Simulation summary

Crystal & Space group & System & Theory & Remark & Formation energy from the elements [eV/atom] & lab value \\
\hline
SnGe3O8 & P3m1 & - & PBE & - & -1.41 & - \\
MoZr2C2N & P3m1 & - & TPSS & doubtful: it includes the strain energy of another functional's geometry & -0.86 & - \\
Zn2Sc2S5 & P-3m1 & - & LDA & - & -1.40 & - \\
TiNiGe & Pnma & - & MACE-MPA-0 (machine-learned potential) & - & -0.68 & - \\
Sc3InN4 & P2/m & - & LDA & doubtful: it includes the strain energy of another functional's geometry & -1.70 & - \\
NiPt & R-3m & - & r²SCAN & doubtful: it includes the strain energy of another functional's geometry & -0.09 & NiPt (P4/mmm): formation enthalpy = -19 kJ/mol (298 K, calorimetry) \\
SnSiO4 & I41md & - & r²SCAN & doubtful: it includes the strain energy of another functional's geometry & -2.21 & - \\
MnTi2O4 & Imm2 & - & PBE & doubtful: it includes the strain energy of another functional's geometry & -2.45 & - \\
Al3PAsSb & Cm & - & PBE & - & -0.39 & - \\
HfZrC2 & R-3m & - & vdW-DF-cx & doubtful: it includes the strain energy of another functional's geometry & -1.05 & - \\
4H-silicon carbide & - & P63mc starting geometry (form 1) & revPBE & doubtful: it includes the strain energy of another functional's geometry & -0.27 & formation enthalpy = -66.6 kJ/mol (4H) \\
GaBP2 & P3m1 & - & PBEsol & - & -0.15 & - \\
Sc5InN6 & C2/m & - & PBEsol & doubtful: it includes the strain energy of another functional's geometry & -1.70 & - \\
AlBNP & Pmm2 & - & PET-OMat-S (machine-learned potential) & doubtful: it includes the strain energy of another functional's geometry & 0.18 & - \\
YSc2N3 & C2/m & ordered C2/m structure with 44% unlike-atom pairs & PBE & - & -1.80 & - \\
CsYHf2O6 & P4/mmm & - & r²SCAN & doubtful: it includes the strain energy of another functional's geometry & -3.45 & - \\